Simulation summary

LiLuGeO4 (Cmcm, No. 63) was studied in DFT-r2SCAN, where its calculated density equals 6.30 g/cm^3, its decomposition energy ΔE_d (compound minus competing phases) equals 36 meV/atom and its E_coh equals 5.70 eV/atom.

GdRhBi (F-43m, No. 216) was studied in DFT-r2SCAN, where its compression modulus equals 94 GPa.

Within r2SCAN+D4, CPO2NF2 (I-4, No. 82) is found to have a magnetic moment per atom of 0.00 μB/atom.

SiHIF2 (P-1, No. 2) was studied in r2SCAN+D4, where its V/N equals 21.3 Å3/atom.

Within DFT-PBE, PdCl2 (P21/c, No. 14) is found to have a magnetic moment per atom of 0.00 μB/atom.

Within DFT-PBE, TiNbCSe (P63mc, No. 186) (spin-restricted) is found to have a compression modulus of 169 GPa.

Within DFT-HSE06, BaGa2SiS6 (P1, No. 1) is found to have a calculated minimum direct band gap of 3.89 eV. Experimentally, BaGa2SiS6 (alloy, R3) has a band gap of 3.75 eV.

LiHo(CN2)2 (Pbcn) was studied in r2SCAN+rVV10 (remark: 4f levels left out), where its calculated energy band gap equals 3.88 eV.

KZnAs (P63/mmc) was studied in r2SCANh, where its V/N equals 26.2 Å3/atom. In experiments on it, the volume is 26.43 Å³/atom (diffraction).

Within an optimally tuned hybrid (PBE-based, with a spin-orbit correction), CsAuTe (Pmma, No. 51) is found to have a calculated lowest direct band gap minus fundamental band gap from the optimally tuned hybrid of 0.00 eV.

Within DFT-PBE, LiRh2Si2 (I4/mmm, No. 139) is found to have a V/N of 15.7 Å3/atom.

FrRaBiThO6 (F-43m, No. 216) was studied in DFT-r2SCAN, where its calculated density equals 9.33 g/cm^3 and its decomposition energy ΔE_d (compound minus competing phases) equals 36 meV/atom.

Within r2SCAN+rVV10, LaThVN4 (P21, No. 4) is found to have a calculated density of 7.22 g/cm^3, a decomposition energy ΔE_d (compound minus competing phases) of 49 meV/atom and an E_coh of 6.55 eV/atom.

CuTe2I (C2221, No. 20) was studied in r2SCAN+D3, where its calculated density equals 5.62 g/cm^3 and its decomposition energy ΔE_d (compound minus competing phases) equals 31 meV/atom.

Within DFT-PBEsol, PbTi2SnO6 (Pmm2, No. 25) is found to have a V/N of 13.1 Å3/atom.

Er3V2B10 (P6/mmm, No. 191) was studied in DFT-PBE, where its shear modulus equals 206 GPa and its Young's modulus equals 464 GPa.